First-principles data

Calculations on a free-standing 2D crystal of VWS₄ with DFT (PBE) yield a D(E) averaged from about 0.2 eV below to about 0.2 eV above EF of 0.505 states/eV per atom.
With DFT (PBE), we obtain for TiHfSiGe [Pmm2] (pressure: 2 GPa) a D(E) averaged from about 0.2 eV below to about 0.2 eV above EF of 0.515 states/eV per atom.
With DFT-LDA, we obtain for GaTlSeTe [P4mm] (pressure: 8 GPa) a D(E) averaged from about 0.2 eV below to about 0.2 eV above EF of 0.391 states/eV per atom and an average vF of 8.753 10⁵ m/s.
With LAK, we obtain for Z-phase CrNbN (+2.4% isotropic strain within the (001) plane) a D(E) averaged from about 0.2 eV below to about 0.2 eV above EF of 0.422 states/eV per atom.
With DFT-LDA, we obtain for a free-standing 2D crystal of NbHfS₄ a D(E) averaged from about 0.2 eV below to about 0.2 eV above EF of 0.405 states/eV per atom.
Calculations on a free-standing 2D crystal of ReWS₃Se with DFT (r2SCAN) yield a D(E) averaged from about 0.2 eV below to about 0.2 eV above EF of 0.511 states/eV per atom.
With rev-vdW-DF2, we obtain for Co₈RuPd [P2/m] a D(E) averaged from about 0.2 eV below to about 0.2 eV above EF of 1.312 states/eV per atom, a degree of spin polarisation around EF of -39.46 % and a maximum spin magnetic moment on a single atom of 1.693 μB.
Calculations on fcc Au (pressure: 16 GPa) with DFT (PBEsol) yield a D(E) averaged from about 0.2 eV below to about 0.2 eV above EF of 0.269 states/eV per atom, an average vF of 13.77 10⁵ m/s and a m.p. of 1929 K. As measured, Au (Fm-3m) at ambient pressure has a melting point of 1063 °C (bulk).
Calculations on VTaSe₅ [I4mm] with DFT-LDA yield a D(E) averaged from about 0.2 eV below to about 0.2 eV above EF of 0.672 states/eV per atom.
With DFT (r2SCAN), we obtain for TiNb [I41/amd] a D(E) averaged from about 0.2 eV below to about 0.2 eV above EF of 1.554 states/eV per atom.
Calculations on Sn₂NF₄Cl [Pmmm] with DFT (r2SCAN) yield a D(E) averaged from about 0.2 eV below to about 0.2 eV above EF of 0.579 states/eV per atom.
With DFT (PBEsol), we obtain for hcp Co [P6₃/mmc] (+1% isotropic strain within the (0001) plane) a D(E) averaged from about 0.2 eV below to about 0.2 eV above EF of 0.854 states/eV per atom, a degree of spin polarisation around EF of -62.06 %, a maximum spin magnetic moment on a single atom of 1.594 μB and an avg. in-plane stress (+ = tension) of 4.880 GPa. Experiment gives unstrained Co (P63/mmc) an ordered moment of 1.71 μB (powder, for Co).
With WC, we obtain for NiPb3P4 [I-42m] (at 4 GPa) a D(E) averaged from about 0.2 eV below to about 0.2 eV above EF of 0.207 states/eV per atom.
Calculations on NiCoRuSi₆ [P3m1] (shear strain of +4.5% between the [0001] and [11̄00] directions) with DFT (PBEsol) yield a D(E) averaged from about 0.2 eV below to about 0.2 eV above EF of 0.361 states/eV per atom, a total energy per atom referenced to zero strain of 5.139 meV per atom and a τ of 2.910 GPa.
Calculations on Mo3CrN4 [P2/m] with revPBE (remark: doubtful) yield a D(E) averaged from about 0.2 eV below to about 0.2 eV above EF of 0.526 states/eV per atom.
With DFT (PBE), we obtain for ordered Zr₀.₅Ti₀.₅N [R3̄m] (-1% isotropic strain within the (0001) plane) a D(E) averaged from about 0.2 eV below to about 0.2 eV above EF of 0.370 states/eV per atom.
Calculations on Ni₆FeMn [P4/mmm] (+1% biaxial strain parallel to (001), zero out-of-plane strain) with DFT (PBEsol) yield a D(E) averaged from about 0.2 eV below to about 0.2 eV above EF of 0.774 states/eV per atom, a degree of spin polarisation around EF of -33.30 %, a maximum spin magnetic moment on a single atom of 3.280 μB, a total energy per atom referenced to zero strain of 2.935 meV per atom and an avg. in-plane stress (+ = tension) of 4.409 GPa.
With DFT (PBEsol), we obtain for CaIrO3 [Cmcm] a D(E) averaged from about 0.2 eV below to about 0.2 eV above EF of 0.563 states/eV per atom, a degree of spin polarisation around EF of -11.64 % and a maximum spin magnetic moment on a single atom of 0.271 μB.
Calculations on ordered Sn₀.₅Ge₀.₅ [C2/m] with DFT (PBEsol) yield a D(E) averaged from about 0.2 eV below to about 0.2 eV above EF of 0.447 states/eV per atom.
Calculations on WC-type VN [P-6m2] with DFT (PBEsol) (remark: doubtful) yield a D(E) averaged from about 0.2 eV below to about 0.2 eV above EF of 0.154 states/eV per atom.
With TPSS, we obtain for Zn₂CaSb₂ [P3̄m1] a D(E) averaged from about 0.2 eV below to about 0.2 eV above EF of 0.037 states/eV per atom.
Calculations on MoH [P4₂/mmc] (using the TiH cell parameters) with WC yield a D(E) averaged from about 0.2 eV below to about 0.2 eV above EF of 0.674 states/eV per atom and an average vF of 4.337 10⁵ m/s.
Calculations on Ti4Si3Ge [P2/m] (+1.6% uniaxial strain along [001]) with DFT (PBE) yield a D(E) averaged from about 0.2 eV below to about 0.2 eV above EF of 0.525 states/eV per atom.
With DFT (r2SCAN), we obtain for ordered Ta₀.₅Nb₀.₅C [P6̄m2] (using the TaNbN₂ cell parameters) a D(E) averaged from about 0.2 eV below to about 0.2 eV above EF of 0.486 states/eV per atom and an average vF of 4.636 10⁵ m/s.